Computed values

Compound, Symmetry, Case, expt., Theory, Remark, Result
NaAg2CuTe2, "C2/m, monoclinic", -, -, r2SCAN, -, energy of formation -0.34 eV/atom
β-Gd2B4O9, -, -, -, r2SCAN, -, bulk modulus 159 GPa
AgMgGaSe3, "C2221, orthorhombic", -, -, HSE06, -, computed least direct gap 1.99 eV; density 4.76 g/cm³; energy above competing phases 7 meV/atom
BiIrO4, "P21/c, monoclinic", -, -, r2SCAN, -, elongation of the equilibrium shape 1.27; flatness of the equilibrium shape 1.432; share of the equilibrium shape on its main form of face 41 %; mean surface energy of the equilibrium shape 0.71 J/m²; formation energy of a 5 nm particle -0.935 eV per atom; sphericity of the equilibrium shape 0.86
Li2Cd2W2O9, "P-3c1, trigonal", -, -, HSE06, -, energy of formation -1.91 eV/atom
Ga3SiCN3, "Pm, monoclinic", (010) surface plane, -, r2SCAN+rVV10, -, ionization energy 4.87 eV
SrZrO3, "Cmcm, orthorhombic", -, SrZrO3 (Pnma): volume = 13.79 Å³/atom (diffraction), r2SCAN+rVV10, -, volume 13.8 Å³/atom
MgCd2ZnTe4, "I-4, tetragonal", -, -, DD-r2SCANH with spin-orbit coupling, -, computed band gap 2.26 eV
Gd3Sc2Al3O12, Ia-3d, -, -, r2SCAN, the magnetic order is undecided, net moment 0.00 μB/atom
TiTa2Nb2, "C2/m, monoclinic", (510) surface plane, -, r2SCAN, "on (510), N next to Ti, H to Nb and Ti", barrier to splitting adsorbed NH3 in r2SCAN 0.41 eV; transition-state energy for splitting NH3 in r2SCAN -0.634 eV
Mn3FeRh2As3, Amm2, -, -, r2SCAN, -, density 8.11 g/cm³; cohesive energy 4.18 eV/atom; states at Fermi level 0.448 per eV per atom
CaAg6Cd6, "Immm, orthorhombic", -, -, r2SCAN+rVV10, -, net moment 0.00 μB/atom
HfGeTe4, Cmc21, -, -, r2SCAN+D4, -, energy of formation -0.53 eV/atom
BiAsSe3, "R3m, rhombohedral", -, -, optB86b-vdW, -, net moment 0.00 μB/atom
Fe2Co3, "I4/mmm, tetragonal", -, -, r2SCAN, -, bulk modulus 202 GPa
ThPt2, "I4/mmm, tetragonal", -, -, r2SCAN+rVV10, -, density 16.56 g/cm³; energy above competing phases -63 meV/atom; cohesive energy 7.50 eV/atom; states at Fermi level 0.29 per eV per atom